Calculated properties

According to DFT (r2SCAN), orthorhombic GaAlAsSb [No. 26] (-0.5% biaxial strain parallel to (100)) has a strain energy of 0.564 meV/atom and an average in-plane normal stress (+ tensile, − compressive) of -0.699 GPa.
At the hybrid DFT (HSE06) level, cubic AgTlInAlF6 [No. 216] shows a formation enthalpy of -2.43 eV/atom.
At the DFT (PBEsol) level, orthorhombic OsNi5 intermetallic [No. 65] shows an atomic volume of 11.0 A^3/atom.
According to DFT (r2SCAN), tetragonal magnesium zinc telluride (MgZnTe2) [No. 115] (2/2 superlattice) has an atomic volume of 31.1 A^3/atom.
According to DFT (r2SCAN), hexagonal ZrTiBSe [No. 187] has a crystallographic density Dx of 5.953 g/cc, an avg. NN distance rNN of 2.431 angstrom, a lattice parameter along the a axis of 3.472 angstrom, a unit-cell parameter c of 12.23 angstrom and a B-site bond length averaged over the 6 nearest neighbours of 2.350 angstrom.
According to hybrid DFT (HSE06), orthorhombic Cd2Zn3S3Se2 [No. 44] (+3% biaxial strain parallel to (010)) has a calculated E_gap of 1.97 eV.
At the rev-vdW-DF2 level, tetragonal scandium rhodium platinum boride (ScRh2PtB) [No. 123] shows an atomic volume of 14.1 A^3/atom.
At the DFT (LDA) level, orthorhombic Ca2Co4B4ON [No. 65] (-1.2% uniaxial deformation along [100]) shows an electronic DOS in a window of about ±0.4 eV centered on the Fermi energy of 0.532 states/eV per atom.
According to r²SCAN+D3(BJ), 3R-WS2 has an atomic volume of 18.0 A^3/atom. Measurements on it find a volume of 17.74 Å³/atom (diffraction).
At the PET-OMAD-S (machine-learned potential) level, WMoRhPt [Pmmm] (remark: without LO-TO splitting) shows a highest Γ-point phonon frequency of 204 1/cm.
According to r²SCAN+SOC, orthorhombic hafnium tin zirconium nitride (HfSn3Zr4N2) [No. 69] has a calculated E_gap of 0.00 eV.
At the BEEF-vdW level, tetragonal WCu2 intermetallic [No. 139] (cell parameters taken from TaCu2) shows a calculated E_gap of 0.00 eV.
At the DFT (PBEsol) level, tetragonal MgSc3Ag2 intermetallic [No. 123] (cell parameters taken from MgSc3Pd2) shows a lowest zone-centre optic mode frequency (negative when imaginary) of 86.32 1/cm.
At the DFT (PBEsol) level, triclinic indium iron chloride (InFeCl6) [No. 2] shows an incompressibility of 29 GPa.
According to DFT (PBEsol), Mo3Au2 [I4/mmm] has a second-order elastic constant C33 of 305.8 GPa, a second-order elastic constant C44 of 99.26 GPa and a polycrystalline Poisson's ratio ν (Hill average) of 0.367.
According to DFT (PBEsol), trigonal Li2Ta2SeS3 [No. 156] (+1.5% uniaxial deformation along [1-100]) has a calculated smallest valence-to-conduction band gap at the same k-point of 1.349 eV.
According to MACE-MPA-0 (machine-learned potential), tetragonal PdAuSn4 intermetallic [No. 123] (remark: without LO-TO splitting) has a highest Γ-point phonon frequency of 136 1/cm.
According to DFT (PBEsol), monoclinic cesium rubidium lithium phosphide (Cs3RbLi2P2) [No. 6] (-3% uniaxial deformation along [100]) has a strain energy of 0.836 meV/atom and a tension-positive uniaxial stress of -0.274 GPa.
According to DFT (PBEsol), tetragonal TaNbPd intermetallic [No. 129] has a formation enthalpy of -0.27 eV/atom.
At the optB88-vdW level, rhombohedral niobium copper carbide (Nb2CuC) [No. 166] (cell parameters taken from Nb2AuC) shows an electronic DOS in a window of about ±0.2 eV centered on the Fermi energy of 0.637 states/eV per atom and a mean Fermi velocity ⟨vF⟩ of 3.676 10⁵ m/s.
According to HSE12s, monoclinic Si4GeSn3 [No. 3] has an incompressibility of 70 GPa.
At the hybrid DFT (HSE06) level, tetragonal yttrium silicide (YSi2) [No. 139] shows an atomic volume of 21.7 A^3/atom. In the lab, YSi2 (P6/mmm) shows a volume of 17.53 Å³/atom (diffraction).
According to SevenNet-0 (machine-learned potential), cubic ScAg5 intermetallic [No. 216] has a formation enthalpy of -0.10 eV/atom.
According to r²SCAN+rVV10, tetragonal SrAl4 intermetallic [No. 139] has an atomic volume of 21.7 A^3/atom.